Simulation summary

Calculations on a lead substitutional on aluminum in LaYAl2O6 (R32) (1 in every 8 substituted) with GGA-PBE yield a total spin moment per cell of 1 μB and a maximum site-projected spin moment of 0.242 μB.

Calculations on a 2D sheet of Zr2V2S3Se5 with DFT-LDA (remark: doubtful: it includes the strain energy of another functional's geometry) yield a ΔE_f of -1.06 eV per atom.

With r²SCAN, we obtain for ScGaAlN3(11-20) (P3m1) (d_slab = 9.7 Å) an electron affinity of 2.37 eV.

With GGA-PBEsol, we obtain for a 2D sheet of HfSn2TeS4Se an average DOS within approximately ±0.4 eV of the Fermi level of 0.164 states/eV per atom and a mixing enthalpy ΔH_mix with respect to HfSn2S5Se and HfSn2Te5Se in the same 2D structure of 3.435 meV per atom.

With GGA-PBEsol, we obtain for GaAlSb2(11-20) (R3m) (d_slab = 8.7 Å) an ionization energy of 4.72 eV.

With SevenNet-0 (machine-learned potential), we obtain for MnCoPtNi (Pmm2) (remark: without LO-TO splitting) a highest phonon wavenumber at q = 0 (without LO–TO splitting) of 239 cm^-1.

With PW91, we obtain for alpha-Al2O3(0001) (d_slab = 10.8 Å) (remark: doubtful: it includes the strain energy of another functional's geometry) a surface energy per unit area of 1.60 J/m^2. In the lab, Al2O3 (R-3c) shows a mean surface energy of 1 J/m² (from equilibrium with liquid nickel, sessile drop).

Calculations on a scandium substitutional on zirconium in HfZrNbN3 (C2) (1 in every 5 substituted) with GGA-PBE yield an average DOS within approximately ±0.4 eV of the Fermi level of 0.353 states/eV per atom.

Calculations on MgCd3Se2Te2 (P3m1) with GGA-PBE yield a lowest zone-center optical phonon frequency (negative if imaginary) of 26.04 cm^-1.

With DFT-LDA, we obtain for Ga2SbAs (P-4m2) a computed HOMO-LUMO energy gap ΔE_HL of 0.047 eV.

Calculations on a neutral phosphorus vacancy defect (next to 1 Ga and 3 In) in InGaP2 (P3m1) (periodic cell with 36 atoms) with GGA-PBEsol yield an average outward displacement of the defect's nearest neighbors of -0.209 Å and a maximum host-atom displacement of 0.430 Å.

With LAK, we obtain for a neutral tungsten vacancy defect (next to 8 W) in Nb2W3 (I4/mmm) (25-atom supercell, W-rich conditions) (remark: doubtful: it includes the strain energy of another functional's geometry) a defect formation enthalpy ΔH_f of 4.46 eV.

Calculations on Ge2Sb2Se5 (Cm) with r2SCAN+rVV10 (remark: doubtful: it includes the strain energy of another functional's geometry) yield a ΔE_f of -0.19 eV per atom.

With GGA-PBEsol, we obtain for tetragonal Cu2HgI4(101) (d_slab = 5.6 Å) an electron affinity of 3.64 eV.

Calculations on PdNiGe2 (Pmn21) with GGA-PBEsol yield a ΔE_f of -0.40 eV per atom.

Calculations on a phosphorus substitutional on selenium (site 3 of 3) in Zn6S2Se3Te (Pm) (1 in every 6 substituted) with DFT-LDA (remark: doubtful: it includes the strain energy of another functional's geometry) yield an energy of substitution of 1.52 eV.

With DFT-LDA, we obtain for ilmenite-type MgSnO3(11-20) (d_slab = 7.9 Å) a surface energy per unit area of 1.83 J/m^2.

Calculations on a substitutional cadmium impurity in hcp In (4.17% Cd doping) with r²SCAN yield an average DOS within approximately ±0.4 eV of the Fermi level of 0.444 states/eV per atom.

With r²SCAN, we obtain for V2MnFe (P4/mmm) (remark: doubtful) a magnetic moment per atom of 0.24 μB per atom.

With GGA-PBEsol, we obtain for FeAs4 (C2/c) an atomic volume of 17.9 Å^3/atom.

With MACE-MPA-0+D3(BJ) (machine-learned potential), we obtain for ZrTi3S8 (Cmmm) a ΔE_f of -1.34 eV per atom.

Calculations on D023 ZrAl3 (I4/mmm) with EAM (force field) yield an atomic volume of 18.5 Å^3/atom. As measured, it has a volume of 17.26 Å³/atom (diffraction).

Calculations on BaH2(010) (Pnma) (d_slab = 8.2 Å) with r²SCAN yield a surface energy per unit area of 0.52 J/m^2.

With EAM (force field), we obtain for AgCuAl3 (P3m1) an atomic volume of 17.2 Å^3/atom.